compound & space group & case & theory & remark & result & measured \\
\hline
T2-MgAl2C2 & P-3m1 & - & HSE06 & - & calculated widest DOS gap near the Fermi level E_F 2.517 eV; calculated occupied-unoccupied gap 2.517 eV & - \\
MnP-type PdGe & Pnma & - & r²SCAN & - & D(E) averaged from about 0.2 eV below to about 0.2 eV above E_F 0.260 states/eV per atom & - \\
(100) digallium pentatelluride surface & I4/m & 7.9 Å film & r²SCAN+D3(BJ) & doubtful: it includes the strain energy of another functional's geometry & specific surface energy 0.3 J/m² & - \\
(100) D022 tantalum trialuminide surface & - & 3.9 Å film & PBE & - & E_vac − E_F 4.3 eV & TaAl3 (phase not stated): work function 3 eV (1500 K, approximate) \\
(100) HInO2 surface & Pmn2_1 & 6.6 Å film & PBE & - & IP 6.7 eV & - \\
(010) ordered W0.5Mo0.5 surface & Cmmm & 11.3 Å film & MACE-MPA-0 (machine-learned potential) & - & specific surface energy 3.0 J/m² & - \\
willemite-II Si3N4 & I-43d & O substituting for N, 1 in 16 & PBEsol & - & a-axis length 6.474 angstrom; ⟨d⟩ from the doped site to its 3 NNs 1.820 angstrom; relative change in volume per atom 0.766 % & - \\
Na2Li4CdCl8 & I4/mmm & - & PBE & doubtful & m_h* (harmonic average over directions) 1.794 m₀ & - \\
ordered In0.5Ga0.5N & C2/m & - & PBE & - & arithmetic mean of the Voigt and Reuss shear moduli 57.09 GPa; isotropic Young's modulus in the Voigt–Reuss–Hill (VRH) scheme 154.7 GPa; VRH Poisson's ratio 0.354; polycrystalline longitudinal sound velocity 5.712 km/s; aggregate shear-wave velocity V_S 2.712 km/s; Debye temperature Θ_D from the average sound velocity 404.0 K & - \\
In8AlGa3P12 & P1 & - & PBE+D4 & doubtful: it includes the strain energy of another functional's geometry & E_form -0.3 eV atom⁻¹ & - \\
RbAu4In2 & I4/mcm & neutral In antisite on the Au site (InAu), 28-atom cell & r²SCAN+D4 & - & D(E) averaged from about 0.4 eV below to about 0.4 eV above E_F 0.343 states/eV per atom & - \\
Mo2Ni3P & P63/mmc & - & PBEsol & - & average volume per atom 12 Å3/atom & - \\
InGaAlAs3 & Pm & neutral As-site vacancy (VAs) (site 2 of 6), 24-atom cell & WC & doubtful & net spin magnetic moment per cell 0.150 Bohr magnetons; maximum spin magnetic moment on a single atom 0.010 Bohr magnetons & - \\
Cs2PdHgICl5 & I4mm & - & PW91 & doubtful: the cell and its end members may not have kept one structure & Cs2PdHgCl6–Cs2PdHgI6 mixing energy (I4/mmm endmembers as reference) 5.121 meV/atom & - \\
tin diselenide & - & neutral Sn-site vacancy (VSn) in a sheet, 36-atom cell, Se-rich & PBE & - & formation energy 2.1 eV & - \\
HfMoN2 & P-6m2 & N-site O (ON), 1 in 18 & PBEsol & - & D(E) averaged from about 0.4 eV below to about 0.4 eV above E_F 0.316 states/eV per atom & - \\
(100) LaRhGe3 surface & I4mm & 4.4 Å film & PBEsol & - & E_vac − E_F 4.3 eV & - \\
rock-salt NaF & Fm-3m & - & r²SCAN+D3(BJ) & - & compression modulus 57 GPa & bulk modulus 48 GPa \\
(100) ordered Ta0.5Nb0.5C surface & C2/m & 11.0 Å film & PBEsol & - & D(E) averaged from about 0.2 eV below to about 0.2 eV above E_F 0.385 states/eV per atom & - \\
Si4H & - & atomically thin sheet, with Cl for the outermost H & PBE & - & EA 4.8 eV & - \\
Pb4SnSe4Te & Cm & neutral Pb vacancy (site 1 of 4), 30-atom cell, from the pure elements & PET-MAD-S 1.6 (machine-learned potential) & - & formation energy 1.1 eV & - \\
(10-10) MgIn5 surface & P-62m & 5.0 Å film & AM05 & - & E_vac − E_F 3.8 eV & - \\
double perovskite barium iron molybdate & Fm-3m & - & r²SCAN & - & D(E) averaged from about 0.4 eV below to about 0.4 eV above E_F 0.193 states/eV per atom; near-E_F spin polarization -98.91 %; maximum spin magnetic moment on a single atom 3.888 Bohr magnetons & ordered moment 4.1 μB (for Fe, give or take 0.1, at 10 K, by neutron diffraction, on a powder) \\
Y2TaNbO8 & C2 & N substituting for O (site 2 of 4), 12.5% N & HSE06@PBE & - & calculated widest DOS gap near the Fermi level E_F 2.799 eV; calculated occupied-unoccupied gap 1.682 eV; net spin magnetic moment per cell 1 Bohr magnetons; maximum spin magnetic moment on a single atom 0.246 Bohr magnetons & - \\